crystal, symmetry, system, measured, theory, remark, result
TiP2O6F2, P-3m1, "two-dimensional crystal, 2L", -, HSE06+D3, -, calculated band gap 4.14 eV
TaYN2, Pnma, -, -, r²SCAN, -, average DOS within approximately ±0.4 eV of the Fermi level 0.192 states/eV per atom
Zn4MgS3Te2, R3m, -, -, r²SCAN, -, conduction-band effective mass 0.18 m_0
Ta2Sn, I4/mmm, -, -, r2SCAN+SOC, -, average DOS within approximately ±0.2 eV of the Fermi level 0.396 states/eV per atom; mean Fermi velocity ⟨v_F⟩ 5.021 10⁵ m/s
GaRhSr, P4/nmm, "(101) surface, 7.5 Å slab", -, HSE, doubtful: it includes the strain energy of another functional's geometry, surface energy γ 0.99 J/m²
Zn2Cd3Te3Se2, Cm, -, -, Stillinger-Weber (force field), -, K_0 53 GPa
WTa2TiN4, P3m1, "(11-20) surface, 5.8 Å slab", -, GGA-PBEsol, -, workfunction 4.36 eV
Pd5Ag3, Fmmm, "(110) surface, 11.4 Å film", -, optB88-vdW, doubtful: it includes the strain energy of another functional's geometry, surface energy γ 1.31 J/m²
WMoS4, Cmm2, "sheet, 4 layers", "bulk WMoS4 (alloy, P63/mmc): smallest direct gap 1.92 eV (80 K, reflectance)", optB88-vdW, -, calculated minimum direct energy gap 1.710 eV
SnGe3Si10, R3m, "indium on the germanium site (site 2 of 3), 1 out of 9", -, SOGGA, doubtful: it includes the strain energy of another functional's geometry, substitution energy 0.90 eV
Hf2RuAu6, C2/m, -, -, PET-OMat-S (machine-learned potential), -, lowest zone-center optical phonon frequency (negative if imaginary) 55.26 cm-1
Ga4CoRuSc3, P-6, -, -, MACE-MPA-0 (machine-learned potential), -, ΔE_f -0.62 eV atom⁻¹
Zn3Cu2Au4, C2/m, -, -, GGA-PBEsol, -, volume per atom 14.7 Å3/atom
Ti, P6/mmm, "W substituting for Ti (11-fold site), 1 in 48", -, rev-vdW-DF2, -, average DOS within approximately ±0.4 eV of the Fermi level 1.249 states/eV per atom
InNb8, I4/mmm, -, -, GGA-PBEsol, -, volume per atom 17.9 Å3/atom
AlB5N6, C2, -, -, GGA-PBEsol, -, volume per atom 6.6 Å3/atom
TlSmSe2, R-3m, "(11-20) surface, 4.2 Å slab", -, GGA-PBEsol, -, calculated band gap 0.00 eV
Zr2TiMoSe8, C2/m, "sheet, 1 layer", -, r2SCAN+rVV10, -, mean nearest-neighbour distance 2.590 Å; thickness t measured between outermost atomic centres 3.235 Å; a-axis lattice constant 7.223 Å; lattice parameter b 12.51 Å
MnCu2AgSe4, I-42m, "cadmium on the silver site, 1 out of 4", -, OFR2, -, average DOS within approximately ±0.4 eV of the Fermi level 0.533 states/eV per atom; spin polarization near E_F 45.85 %; net spin magnetic moment per cell 9.114 μ_B; highest spin magnetic moment among all atomic sites 3.209 μ_B
PtSbAs, P213, "(001) surface, 6.2 Å slab", -, r²SCAN, -, mean nearest-neighbour distance 2.500 Å; slab thickness between the outermost nuclei 4.532 Å; shortest interatomic distance d_min 2.425 Å
Pt3Ag, I4/mmm, "Pb substituting for Ag, 11.1% Pb", -, r2SCAN+SOC, -, average DOS within approximately ±0.4 eV of the Fermi level 0.974 states/eV per atom
Ir6MoV, P-6m2, "neutral vacancy on the iridium sublattice (site 2 of 2), cell size N_atoms = 24", -, HSE, -, average DOS within approximately ±0.4 eV of the Fermi level 0.387 states/eV per atom
SnIrSc, P-62m, "(10-10) surface, 13.0 Å slab", -, r2SCAN+D3(BJ), -, average DOS within approximately ±0.2 eV of the Fermi level 0.555 states/eV per atom
LaY5Al4, P4/mmm, "neutral La vacancy, 40-atom cell", -, GGA-PBEsol, -, average DOS within approximately ±0.4 eV of the Fermi level 0.708 states/eV per atom